DFT results

Formula & Space group & experiment & Theory & Result \\
\hline
PbC5 & P3m1 & - & PBEsol & density of states N(E) averaged over approximately E$_{F}$ ± 0.2 eV 0.176 states/eV per atom \\
hexagonal MoReSe$_{4}$ & No. 187 & - & r2SCAN+rVV10 & density of states N(E) averaged over approximately E$_{F}$ ± 0.2 eV 0.376 states/eV per atom; spin polarization around the Fermi energy 80.56 %; maximum atom-resolved spin moment 0.950 μ_B \\
orthorhombic VOCl & No. 59 & ordered moment 1.3 μB (for V, roughly, at 2 K, by neutron diffraction, on a powder) & LDA & density of states N(E) averaged over approximately E$_{F}$ ± 0.2 eV 0.979 states/eV per atom; spin polarization around the Fermi energy 100 %; maximum atom-resolved spin moment 1.800 μ_B \\
rhombohedral ordered Ru$_{3}$Ge$_{0.5}$Sn$_{0.5}$ & No. 166 & - & LAK & density of states N(E) averaged over approximately E$_{F}$ ± 0.2 eV 0.586 states/eV per atom; spin polarization around the Fermi energy 14.64 %; maximum atom-resolved spin moment 1.150 μ_B \\